First-principles data

With an optimally tuned hybrid (PBE-based), we obtain for LiScGeO4 (space group Pnma) a tuned share of exact exchange at short range of 30.2 % and a spread of the Wannier function that it's tuned on of 0.96 Å².
With a Pourbaix diagram (r2SCAN, with tabulated energies of ions and oxides), we obtain for Ta₁₁V₄ (space group P4₂/mnm, no. 136) (pH: 7) a driving force to decompose in water at pH 7 and 1.23 V of 9.34 eV per atom, a share of its atoms other than O and H that dissolve or leave as gas at pH 7 and 1.23 V of 0.00 % and a volume of the solids with oxygen that it turns into at pH 7 and 1.23 V, over its own of 3.0.
Calculations on a (041)-oriented RbNdZnSe₃ surface (space group Cmcm, no. 63) with r2SCAN yield a surface energy of 0.36 J/m².
Calculations on KCu2TaSe4 (space group Ama2) with r2SCAN yield a volume of 26.3 Å³ per atom. Experimentally, it has a volume of 25.52 Å³/atom (diffraction).
Calculations on NaCa4B3N6 (space group Im-3m) with r2SCAN yield a volume of 13.4 Å³ per atom.
Calculations on a (114)-oriented Pd₇In surface (space group I4/mmm, no. 139) with r2SCAN (remark: on (114), with the saddle 0.81 eV below the gas) yield a barrier to splitting gaseous H2S in r2SCAN of 0.00 eV.
Calculations on ZrMoAl (space group Cmcm, no. 63) with r2SCAN yield a mean surface energy of the equilibrium shape of 2.11 J/m², a share of the equilibrium shape on its main form of face of 26 %, a flatness of the equilibrium shape of 1.094, an elongation of the equilibrium shape of 1.04, a sphericity of the equilibrium shape of 0.96 and a formation energy of a 5 nm particle of -0.072 eV per atom.
Calculations on Ba₂Sc₂O₅ (space group Ima2, no. 46) (ion: H, by: interstitial, directions: 1) with r2SCAN (on a learned potential's structures, which DFT didn't relax again where its forces were small, with any size correction from that potential's own relaxations) (remark: here with no correction for the supercell's size) yield a migration barrier for interstitial H along the easiest path of 0.23 eV.
With r2SCAN+rVV10, we obtain for hexagonal perovskite Ba₃MgSb₂O₉ a formation energy of -2.61 eV per atom.
Calculations on ReTe₂ (space group P1̄, no. 2) with HSE06+D3 yield a calculated least direct gap of 0.91 eV, a calculated band gap with spin-orbit coupling of 0.38 eV, a density of 10.37 g/cm³ and an energy above competing phases of 7 meV/atom. Experimentally, ReTe2 (orthorhombic, Pbca) has a density of 9.712 g/cm³ (X-ray density).
With r2SCAN, we obtain for a (121)-oriented orthorhombic BaNi₂P₄ surface (spin-restricted) a work function of 3.87 eV.
Calculations on a (010)-oriented M'-type LuTaO₄ surface with r2SCAN yield an ionization energy of 7.98 eV.
With r2SCAN, we obtain for rock salt PbPo a distance from the electrons' edge to the other spin's of 0.00 eV, an electrons' distance to the next band at their edge of 0.81 eV, a holes' least distance to the next band, among the states near their edge of 0.63 eV, a hole mass in the lightest direction of 0.16 mₑ, a hole mass in the heaviest direction of 0.16 mₑ and a distance from the holes' edge to the other spin's of 0.00 eV.
With PET-MAD, on structures that it relaxed and DFT didn't, we obtain for the (31-1) surface of Zr2Nb2C3 (space group C2/m) (remark: on (31−1), next to Nb and Zr) an energy of H2O's fragments side by side by a learned potential, which relaxed the structures of -2.30 eV.
With r2SCAN+rVV10, we obtain for Hg₂I₃Br (space group Cm, no. 8) a density of 6.36 g/cm³, an energy above competing phases of 4 meV/atom and a cohesive energy of 1.60 eV/atom.
With r2SCAN+U, we obtain for the V_Mo⁰ defect in Y₃MoO₆ (space group R3̄, no. 148) a change of the net moment by a vacancy of 4 μB.
Calculations on SrPb₁₅Se₁₆ (space group Im3̄m, no. 229) with HSE06 yield a calculated band gap of 0.77 eV.
With r2SCAN+U, we obtain for Sr₁₆MnV₇O₃₂ (space group Pmmm, no. 47) a formation energy of -2.98 eV per atom.
Calculations on the (114) surface of Mg3MnTe4 (space group P-4m2) with r2SCAN+rVV10 yield an ionization energy of 5.83 eV.
With r2SCAN+rVV10, we obtain for a (401̄)-oriented Be₂Ge₂AsP₃ surface (space group C2, no. 5) a surface energy of 1.31 J/m².
With r2SCAN+rVV10, we obtain for a (202̄3)-oriented BaGeTeO₆ surface (space group P6̄c2, no. 188) (remark: may be polar) a surface energy of 1.17 J/m².
Calculations on Hf₂AgN (space group P6₃/mmc, no. 194) (elements: metals) with r2SCAN yield an energy of the cheapest swap of two unlike atoms of 2.81 eV.
With r2SCAN, we obtain for NaGaTe2 (space group I4/mcm) an electronic permittivity by r2SCAN of 8.34.
With RPBE, we obtain for the (001) surface of Ti4NiAg (space group P4/mmm) an adsorption energy of H by RPBE of -0.69 eV.